First-principles data

HSE06@PBE gives ilmenite-type TaLiO3 a theoretical band gap of 6.21 eV. In the lab, TaLiO3 (R3c) shows a band gap of 4.71 eV (UV absorption edge).